[r²SCAN] CoH2O2 (space group P-3m1) (remark: doubtful: the average over energy may be far from the value at the Fermi level itself, and can even change the other way): DOS within ~0.2 eV of EF = 1.023 states/eV per atom
[optB86b-vdW] ZnLi (space group Pm-3m): DOS within ~0.2 eV of EF = 0.318 states/eV per atom, avg. Fermi velocity vF = 10.44 10⁵ m/s
[GGA-PBEsol] CdZn (space group Pm-3m), at 1 GPa: DOS within ~0.2 eV of EF = 0.384 states/eV per atom, avg. Fermi velocity vF = 14.41 10⁵ m/s
[r2SCAN+rVV10] BiLi2O6V (space group P4/m), at 6 GPa (remark: doubtful): DOS within ~0.2 eV of EF = 0.082 states/eV per atom
[GGA-PBE] CuTa (space group C2/m): DOS within ~0.2 eV of EF = 0.739 states/eV per atom
[PBE+D3] CuGa2N4Si (space group P-6m2): DOS within ~0.2 eV of EF = 0.172 states/eV per atom
[TPSS] Al5Co4Ni (space group P4/m): DOS within ~0.2 eV of EF = 0.456 states/eV per atom, spin polarization around the Fermi energy = 46.95 %, largest local magnetic moment (spin contribution) = 0.382 μ_B
[r²SCAN] ReS2Se2W (space group P-6m2): DOS within ~0.2 eV of EF = 0.307 states/eV per atom, spin polarization around the Fermi energy = 58.68 %, largest local magnetic moment (spin contribution) = 0.613 μ_B
[GGA-PBEsol] Ge2NiPd (space group P21/m): DOS within ~0.2 eV of EF = 0.314 states/eV per atom
[revPBE] Li4AuInGe2 (space group R-3m): DOS within ~0.2 eV of EF = 0.310 states/eV per atom
[MS2] Ge5Sn (space group P3m1): DOS within ~0.2 eV of EF = 0.033 states/eV per atom
[r²SCAN] GaN2Sn (space group R-3m), at 7.5 GPa: DOS within ~0.2 eV of EF = 0.212 states/eV per atom, avg. Fermi velocity vF = 8.714 10⁵ m/s
[r²SCAN] Ag2CuSn (space group P3m1), at 2.5 GPa (remark: doubtful: the k-mesh, or the interpolation on it, may be too coarse): DOS within ~0.2 eV of EF = 0.331 states/eV per atom, avg. Fermi velocity vF = 9.587 10⁵ m/s
[GGA-PBEsol] Ni (space group Fm-3m): DOS within ~0.2 eV of EF = 1.630 states/eV per atom, avg. Fermi velocity vF = 2.920 10⁵ m/s, spin polarization around the Fermi energy = -79.28 %, largest local magnetic moment (spin contribution) = 0.659 μ_B, intraband plasma frequency ωp (isotropic average) = 7.363 eV, product of resistivity and electron mean free path, averaged over directions = 3.862 10⁻¹⁶ Ω m²; vs experimental value: ordered moment = 0.6 μB (for Ni, reduced to saturation at 0 K), plasma energy = 4.9 eV; Ni (Fm-3m): product of resistivity and mean free path = 18.3 10⁻¹⁶ Ω m² (film, 295 K, by Fuchs' model, Fuchs-Sondheimer fit of resistivity against thickness)
[rSCAN] CW2 (space group P-31m), biaxial ε∥ = -2.25%, (0001) plane: DOS within ~0.2 eV of EF = 0.572 states/eV per atom, E_strained − E_unstrained = 20.07 meV/atom, half-trace of the in-plane stress tensor (compression negative) = -11.00 GPa
[GGA-PBE] FeRhNi2 (space group Pmm2), on the lattice of FeCoNi2: DOS within ~0.2 eV of EF = 0.895 states/eV per atom, spin polarization around the Fermi energy = -7.14 %, largest local magnetic moment (spin contribution) = 2.844 μ_B
[WC] SSeTi, isolated sheet, uniaxial strain of +3% in the sheet plane, transverse to the shortest primitive vector, no Poisson relaxation: DOS within ~0.2 eV of EF = 0.225 states/eV per atom
[r²SCAN] Ca6MgTl (space group R-3m), biaxial ε∥ = +1.5%, (0001) plane: DOS within ~0.2 eV of EF = 0.676 states/eV per atom, E_strained − E_unstrained = 2.312 meV/atom, half-trace of the in-plane stress tensor (compression negative) = 0.807 GPa
[BLYP] Sc3BPb (space group Pm-3m): DOS within ~0.2 eV of EF = 0.274 states/eV per atom
[GGA-PBEsol] CoNiPd (space group I4mm): DOS within ~0.2 eV of EF = 1.102 states/eV per atom, avg. Fermi velocity vF = 3.067 10⁵ m/s, spin polarization around the Fermi energy = -67.99 %, largest local magnetic moment (spin contribution) = 1.954 μ_B
[GGA-PBEsol] AlAsIn3N3 (space group R3m) (remark: doubtful): DOS within ~0.2 eV of EF = 0.075 states/eV per atom
[SCAN] Zn (space group P6/mmm): DOS within ~0.2 eV of EF = 0.261 states/eV per atom, avg. Fermi velocity vF = 12.17 10⁵ m/s
[LDA] CuGaN2Rb (space group P-4m2), [001] axis strained by +3%, remaining dimensions unchanged: DOS within ~0.2 eV of EF = 0.777 states/eV per atom, E_strained − E_unstrained = 3.489 meV/atom
[revPBE] C15 MgZn2 (space group Fd-3m): DOS within ~0.2 eV of EF = 0.236 states/eV per atom
[r²SCAN] LaTaTe (space group P4/nmm), at 4 GPa: DOS within ~0.2 eV of EF = 1.458 states/eV per atom
[GGA-PBE] AlNb2TaW4 (space group P4/mmm), biaxial ε∥ = +3.6%, (110) plane: DOS within ~0.2 eV of EF = 0.950 states/eV per atom, E_strained − E_unstrained = 35.05 meV/atom, half-trace of the in-plane stress tensor (compression negative) = 8.850 GPa
[rVV10] N3TaWZr (space group P3m1), at 5 GPa: DOS within ~0.2 eV of EF = 0.442 states/eV per atom
[GGA-PBEsol] Ni2GeSi (space group Pmc21): DOS within ~0.2 eV of EF = 0.271 states/eV per atom
[WC] quaternary Heusler CoFeRuSi (remark: doubtful): DOS within ~0.2 eV of EF = 0.487 states/eV per atom, spin polarization around the Fermi energy = -31.91 %
[r2SCAN+rVV10] As2B3In2N3 (space group R3m), at 6 GPa (remark: doubtful): DOS within ~0.2 eV of EF = 0.142 states/eV per atom
[GGA-PBEsol] EuTiO3 (space group Pm-3m), +0.5% biaxial strain in the (001) plane (remark: doubtful): DOS within ~0.2 eV of EF = 0.754 states/eV per atom, spin polarization around the Fermi energy = 74.00 %
[GGA-PBEsol] O6PbRu2Sr (space group I-42m): DOS within ~0.2 eV of EF = 0.531 states/eV per atom, spin polarization around the Fermi energy = -28.17 %, largest local magnetic moment (spin contribution) = 0.923 μ_B